| crystal | symmetry | case | method | remark | result | measured |
|---|---|---|---|---|---|---|
| trigonal S2 Sn3 Te4 | P3m1 | +4.5% uniaxial strain along [11-20], other dimensions held | rev-vdW-DF2 | - | density of states within about 0.2 eV of the Fermi level 0.371 states/eV per atom; uniaxial stress, positive in tension 2.379 GPa | - |
| Cr3Ir | Pm-3n | at 10 GPa | optB88-vdW | - | theoretical band gap 0.00 eV | Cr3Ir (Pm-3n) at ambient pressure: band gap = 0 eV (a metal, no gap) |
| Cs2MoI6 | P-3m1 | - | PBEsol+SOC | - | net magnetic moment 0.22 μB/atom | - |
| cubic Au1 Sb1 Sn1 | F4̄3m | - | PET-OMat-S (machine-learned potential) | without LO-TO splitting | highest zone-center phonon frequency 90 cm-1 | - |
| monoclinic S6 Se2 Sn3 Ti1 | C2 | at 1 GPa | DFT-LDA | - | volume 21.8 Å³/atom | - |
| rhombohedral Pt2 S6 V1 | R3̄ | no spin | DFT-LDA | doubtful: it includes the strain energy of another functional's geometry | energy relative to the ferromagnetic start 148.5 meV per V atom | - |
| orthorhombic As3 Ga4 In1 P2 | Imm2 | -1.5% biaxial strain in the (001) plane | HSE06 hybrid DFT | - | theoretical smallest direct gap 1.526 eV; energy relative to the unstrained cell 4.106 meV/atom; mean in-plane stress, positive in tension -1.942 GPa | - |
| Sr3Bi2 | R-3 | - | r2SCAN meta-GGA | - | volume 40.5 Å³/atom | - |
| rhombohedral C5 Mo2 W1 Zr2 | R3m | - | PET-OMAD-S (machine-learned potential) | - | lowest optical phonon at the zone centre (negative if imaginary) 40.25 cm⁻¹ | - |
| Se4 Sn1 Zr1 | - | two-dimensional structure, -0.5% biaxial strain in its plane | DFT-LDA | doubtful | work function 6.14 eV | - |
| orthorhombic Al1 Cu3 Ti2 | Cmmm | - | GGA-PBEsol | without LO-TO splitting | highest zone-center phonon frequency 319 cm-1 | - |
| trigonal C2 Hf1 Ti2 | P3m1 | at 10 GPa | GGA-PBEsol | - | volume 12.3 Å³/atom | - |
| wurtzite InN | P63mc | +1.5% biaxial strain in the (0001) plane | GGA-PBEsol | without LO-TO splitting | highest zone-center phonon frequency 546 cm-1 | InN (F-43m): highest zone-centre phonon = 457 cm⁻¹ (film, Raman scattering) |
| cubic Ca1 S3 Sn1 | Pm3̄m | at 12 GPa | r2SCAN meta-GGA | - | Poisson's ratio (Hill average) 0.335; longitudinal speed of sound in a polycrystal 6.645 km/s; transverse speed of sound in a polycrystal 3.313 km/s; elastic Debye temperature 398.8 K | - |
| Gd2Ni2In | P4/mbm | - | PET-OMat-S (machine-learned potential) | - | elastic constant C44 35.87 GPa; Poisson's ratio (Hill average) 0.318; longitudinal speed of sound in a polycrystal 3.693 km/s; transverse speed of sound in a polycrystal 1.909 km/s; elastic Debye temperature 231.9 K | - |
| hexagonal Mo1 N2 V1 | P6̄m2 | - | HSE06 hybrid DFT | - | theoretical band gap 0.00 eV | - |
| defect chalcopyrite cobalt thiogallate | - | spins parallel | MN15-L | - | largest spin moment on one atom 2.487 μB | - |
| hexagonal Fe1 Sb1 Ti1 | P6₃mc | - | HSE06 hybrid DFT | doubtful | net magnetic moment 0.52 μB/atom | - |
| triclinic C₅H₄N₂O₃S₂ | P1̄ | at 1 GPa | HSE06+D3(BJ) | - | theoretical smallest direct gap 3.224 eV | - |
| cubic Bi1 Cr1 O3 | Pm3̄m | on the lattice of TiBiO3 | HSE06 hybrid DFT | doubtful | theoretical band gap 1.25 eV | unstrained Bi1 Cr1 O3 (monoclinic distorted perovskite, C2/c): band gap = 1.4 eV (powder, soft X-ray emission and absorption) |
| WGe2 | P6222 | - | LDA (VWN) | - | density of states within about 0.2 eV of the Fermi level 0.325 states/eV per atom | - |
| orthorhombic C1 Ge13 | Imm2 | - | PET-OMAD-S (machine-learned potential) | - | formation energy 0.15 eV/atom | - |
| tetragonal In2 N4 Sc1 Y1 | I4̄m2 | on the lattice of YScGa2N4 | HSE06 hybrid DFT | - | mean distance to the nearest neighbour 2.088 Å; mean distance from the In site to its 2 nearest neighbours 2.105 Å | - |
| CuAg2Sn4 | C2/m | - | PET-OMat-S (machine-learned potential) | - | bulk modulus 57 GPa | - |